DFT results

wurtzite ZnO (P63mc), +2.4% biaxial strain in the (0001) plane
functional: rigid-ion Morse (force field)
V/N: 12 Å^3/atom
experiment: unstrained ZnO (P63mc): volume = 11.90 Å³/atom (293 K, diffraction)

In2GaN3 (P-3m1)
functional: GGA-PBEsol
V/N: 12 Å^3/atom

C15 SrPt₂
functional: r2SCAN meta-GGA
V/N: 20 Å^3/atom

ordered BaSe₀.₇₅S₀.₂₅ (Pm3̄m, no. 221)
functional: GGA-PBEsol
V/N: 34 Å^3/atom

half-Heusler MgCuSb (F4̄3m, no. 216)
functional: GGA-PBEsol
V/N: 20 Å^3/atom
experiment: volume = 19.55 Å³/atom (diffraction)

BaAl4 (Fmmm)
functional: GGA-PBEsol
V/N: 23 Å^3/atom

L10 AuCu, under biaxial strain of +1% in the (001) plane
functional: PET-OMat-S (machine-learned potential)
V/N: 15 Å^3/atom
experiment: unstrained AuCu (P4/mmm): volume = 14.39 Å³/atom (diffraction)

Ag1 Cu2 Ru1 (P4/mmm, no. 123)
functional: MACE-MPA-0 (machine-learned potential)
V/N: 14 Å^3/atom

C2 Ca1 (I4/mmm, no. 139), under biaxial strain of +2.4% in the (100) plane
functional: r2SCAN meta-GGA
V/N: 17 Å^3/atom
experiment: unstrained C2 Ca1 (P-1): volume = 16.32 Å³/atom (diffraction)

rocksalt HfN
functional: SevenNet-0 (machine-learned potential)
V/N: 12 Å^3/atom
experiment: volume = 11.53 Å³/atom (diffraction)

Au
functional: r2SCAN meta-GGA
V/N: 18 Å^3/atom
experiment: volume = 16.96 Å³/atom (diffraction)

niccolite (NiAs)
functional: CHGNet 0.3.0 (machine-learned potential)
V/N: 14 Å^3/atom
experiment: volume = 14.07 Å³/atom (diffraction)

Hf3NbC4 (Pm-3m)
functional: GGA-PBE
V/N: 12 Å^3/atom

Si
functional: PET-MAD-S 1.6 (machine-learned potential)
V/N: 20 Å^3/atom
experiment: volume = 20.02 Å³/atom (298 K, diffraction)

vacancy-ordered double perovskite Rb₂TeBr₆
functional: vdW-DF
V/N: 37 Å^3/atom

Heusler ZrCu₂Al
functional: AM05
V/N: 15 Å^3/atom

Bi1 La1 Sr1 (Imm2, no. 44)
functional: SevenNet-0 (machine-learned potential)
V/N: 37 Å^3/atom

AuAg2Sb (P3m1)
functional: r2SCAN meta-GGA
V/N: 20 Å^3/atom

ordered In₀.₅Ga₀.₅N (P4̄m2, no. 115), under biaxial strain of +2% in the (110) plane
functional: GFN1-xTB (tight binding)
V/N: 15 Å^3/atom

Se1 Zn1, -1.6% strain applied along the [001] axis
functional: Stillinger-Weber (force field)
V/N: 23 Å^3/atom
experiment: unstrained Se1 Zn1 (F-43m): volume = 22.55 Å³/atom (diffraction)

baddeleyite-type TiO₂
functional: GGA-PBEsol
V/N: 10 Å^3/atom
experiment: volume = 8.68 Å³/atom (diffraction)

ordered GaP₀.₅Sb₀.₅ (R3̄m, no. 166)
functional: DFT-LDA
V/N: 19 Å^3/atom

w-BN
functional: rVV10
V/N: 6 Å^3/atom
experiment: BN (F-43m): volume = 5.91 Å³/atom (diffraction)

K1 S2 Y1 (R3̄m, no. 166)
functional: GGA-PBEsol
V/N: 25 Å^3/atom
experiment: volume = 25.54 Å³/atom (293 K, diffraction)